Calculated properties

BiSbS2I2 [No. 31], freestanding sheet, 2L / r2SCAN+D3(BJ) / computed minimum direct band gap: 1.950 eV
ZnMoF6, sheet / DFT (r2SCAN) / electron affinity (EA): 6.01 eV
IrSn2 [No. 225] / PET-OMat-S (machine-learned potential) / cell volume per atom: 22.2 Å³/atom [measured: volume 21.22 Å³/atom (diffraction)]
Li2O [No. 62], substitutional Ir on the Li site (Ir_Li) (4-fold site), 1 out of 32 / MVS (remark: doubtful) / computed largest Eg near the Fermi energy: 2.055 eV [measured: undoped Li2O (Fm-3m): band gap 8.0 eV]